Calculated properties

With DFT-HSE06, we obtain for LuScCu$_{2}$O$_{2}$Te$_{2}$ (P4mm) a volumetric mass density of 7.513 g/cm^3, an average nearest-neighbor distance of 2.403 Å, an a-axis lattice constant of 3.864 Å, a c of 9.387 Å and a mean distance between the tellurium site and the 4 closest atoms of 2.663 Å.
With HSE06+D3, we obtain for chloromagnesite (MgCl$_{2}$) a volumetric mass density of 2.305 g/cm^3, an average nearest-neighbor distance of 2.498 Å, an a-axis lattice constant of 3.630 Å, a c of 18.03 Å and a mean distance between the chlorine site and the 3 closest atoms of 2.498 Å. Experimentally, it has a density of 2.325 g/cm³ (hexagonal, observed) and a = 3.632, c = 17.795 Å (chloromagnesite, 298 K, X-ray diffraction).
With DFT-PBEsol, we obtain for MnFe$_{2}$Co (I4/mmm) (remark: doubtful) a volumetric mass density of 8.890 g/cm^3, an average nearest-neighbor distance of 2.454 Å, an a-axis lattice constant of 3.471 Å, a c of 6.994 Å and a mean distance between the cobalt site and the 12 closest atoms of 2.461 Å.
With DFT-r2SCAN, we obtain for InSc$_{3}$Ag$_{2}$ (P4/mmm) a volumetric mass density of 6.206 g/cm^3, an average nearest-neighbor distance of 2.970 Å, an a-axis lattice constant of 3.441 Å, a c of 10.52 Å and a mean distance between the indium site and the 14 closest atoms of 3.249 Å.
With DFT-r2SCAN, we obtain for CsRbNaAlH$_{6}$ (F$\bar{4}$3m) (+1% (001) biaxial strain) a volumetric mass density of 2.993 g/cm^3, an average nearest-neighbor distance of 2.093 Å, a smallest first-neighbour distance of aluminum of 1.786 Å, a maximum first-shell bond length around aluminum of 1.789 Å and a lattice strain perpendicular to the (001) planes of -0.844 %.
With DFT-r2SCAN, we obtain for SrSnSO6 (P312) a volumetric mass density of 4.808 g/cm^3, an average nearest-neighbor distance of 1.821 Å, an a-axis lattice constant of 5.021 Å, a c of 5.289 Å and a mean distance between the sulfur site and the 6 closest atoms of 1.689 Å.
With DFT-HSE06, we obtain for AgRbBi$_{2}$S$_{4}$ (C2) a volumetric mass density of 4.822 g/cm^3, an average nearest-neighbor distance of 2.588 Å, an a-axis lattice constant of 8.373 Å, a cell length b of 10.03 Å, a c of 7.089 Å and a β (conventional cell) of 121.2 °.
With DFT-HSE06, we obtain for CaMnF$_{6}$ (R$\bar{3}$) a volumetric mass density of 2.769 g/cm^3, an average nearest-neighbor distance of 1.857 Å, a smallest first-neighbour distance of calcium of 2.265 Å and a maximum first-shell bond length around calcium of 2.265 Å. Experimentally, CaMnF6 (R-3) has a density of 3.07 g/cm³ (LiSbF6 type, powder, X-ray density).
Calculations on In$_{4}$AlP$_{5}$ (R3m) with DFT-r2SCAN yield a volumetric mass density of 4.317 g/cm^3, an average nearest-neighbor distance of 2.495 Å, an a-axis lattice constant of 4.115 Å, a c of 50.45 Å and a mean distance between the phosphorus site and the 4 closest atoms of 2.522 Å.
Calculations on D03 Ta$_{3}$W with DFT-r2SCAN yield a volumetric mass density of 17.36 g/cm^3, an average nearest-neighbor distance of 2.826 Å, an a-axis lattice constant of 6.526 Å and a mean distance between the tantalum site and the 8 closest atoms of 2.826 Å.
Calculations on ScTiCu4GeAl (P4/mmm) with DFT-r2SCAN yield a volumetric mass density of 6.656 g/cm^3, an average nearest-neighbor distance of 2.601 Å, an a-axis lattice constant of 4.240 Å, a c of 6.198 Å and a mean distance between the germanium site and the 8 closest atoms of 2.679 Å.
Calculations on Sc3AlN4 (Pmmn) with DFT-PBEsol yield a volumetric mass density of 4.320 g/cm^3, an average nearest-neighbor distance of 2.153 Å, an a-axis lattice constant of 3.077 Å, a cell length b of 4.419 Å, a c of 12.32 Å and a mean distance between the aluminum site and the 6 closest atoms of 2.121 Å.
Calculations on VWO$_{5}$ (Amm2) with DFT-r2SCAN yield a volumetric mass density of 5.981 g/cm^3, an average nearest-neighbor distance of 1.862 Å, an a-axis lattice constant of 3.716 Å, a cell length b of 3.758 Å, a c of 12.52 Å and a mean distance between the vanadium site and the 6 closest atoms of 1.948 Å.
With DFT-r2SCAN, we obtain for Cd$_{2}$Zn$_{3}$Se$_{5}$ (Imm2) a volumetric mass density of 5.418 g/cm^3, an average nearest-neighbor distance of 2.494 Å, an a-axis lattice constant of 4.114 Å, a cell length b of 20.64 Å, a c of 5.888 Å and a mean distance between the selenium site and the 4 closest atoms of 2.536 Å.
With DFT-PBEsol, we obtain for Ca$_{3}$Bi$_{2}$ (P$\bar{3}$m1) a volumetric mass density of 5.292 g/cm^3, an average nearest-neighbor distance of 3.204 Å, an a-axis lattice constant of 5.310 Å, a c of 6.916 Å and an avg. distance from Ca to its 11 NNs of 3.589 Å.
With DFT-HSE06, we obtain for Li$_{2}$TaNbO$_{6}$ (Imm2) a volumetric mass density of 5.174 g/cm^3, an average nearest-neighbor distance of 1.879 Å, an a-axis lattice constant of 5.501 Å, a cell length b of 7.719 Å, a c of 5.800 Å and a mean distance between the lithium site and the 12 closest atoms of 2.732 Å.
Calculations on Rb2CaI3Cl (Immm) with DFT-r2SCAN yield a volumetric mass density of 3.388 g/cm^3, an average nearest-neighbor distance of 3.136 Å, an a-axis lattice constant of 5.323 Å, a cell length b of 6.088 Å, a c of 18.97 Å and a mean distance between the calcium site and the 2 closest atoms of 2.662 Å.
Calculations on Ba$_{2}$Fe$_{2}$Rh$_{2}$As$_{3}$P (C2) with DFT-r2SCAN yield a volumetric mass density of 6.981 g/cm^3, an average nearest-neighbor distance of 2.515 Å, an a-axis lattice constant of 5.618 Å, a cell length b of 12.78 Å, a c of 5.619 Å and a β (conventional cell) of 90.26 °.
Calculations on La$_{2}$GaZn$_{2}$Ge (P$\bar{6}$m2) with DFT-r2SCAN yield a volumetric mass density of 6.466 g/cm^3, an average nearest-neighbor distance of 2.756 Å, an a-axis lattice constant of 4.294 Å, a c of 8.862 Å and a mean distance between the zinc site and the 3 closest atoms of 2.479 Å.
Calculations on zircon-type ScVO$_{4}$ with DFT-r2SCAN yield a volumetric mass density of 3.777 g/cm^3, an average nearest-neighbor distance of 1.773 Å, an a-axis lattice constant of 6.780 Å, a c of 6.117 Å and a mean distance between the scandium site and the 8 closest atoms of 2.246 Å. In experiments on it, the density is 3600 kg/m³, or 3.6 g/cm³ and a = 6.8, c = 6.153 Å (powder X-ray diffraction).
With DFT-PBEsol, we obtain for MgNa$_{2}$SnTe$_{4}$ (I$\bar{4}$) a volumetric mass density of 4.028 g/cm^3, an average nearest-neighbor distance of 2.851 Å, an a-axis lattice constant of 7.432 Å, a c of 10.44 Å and a mean distance between the sodium site and the 4 closest atoms of 3.133 Å.
Calculations on Rb$_{2}$KInI$_{4}$ (P2/m) with DFT-HSE06 yield a volumetric mass density of 3.591 g/cm^3, an average nearest-neighbor distance of 3.605 Å, an a-axis lattice constant of 8.905 Å, a cell length b of 5.143 Å, a c of 8.913 Å and a β (conventional cell) of 109.4 °.
Calculations on Ba$_{2}$TiPdO$_{6}$ (Fm$\bar{3}$m) with DFT-r2SCAN yield a volumetric mass density of 6.782 g/cm^3, an average nearest-neighbor distance of 2.153 Å, an a-axis lattice constant of 8.011 Å and a mean distance between the titanium site and the 6 closest atoms of 1.976 Å.
With DFT-HSE06, we obtain for Li$_{2}$Mg$_{2}$SbAs (P4mm) a volumetric mass density of 3.241 g/cm^3, an average nearest-neighbor distance of 2.676 Å, an a-axis lattice constant of 4.382 Å, a c of 6.913 Å and a mean distance between the arsenic site and the 9 closest atoms of 2.915 Å.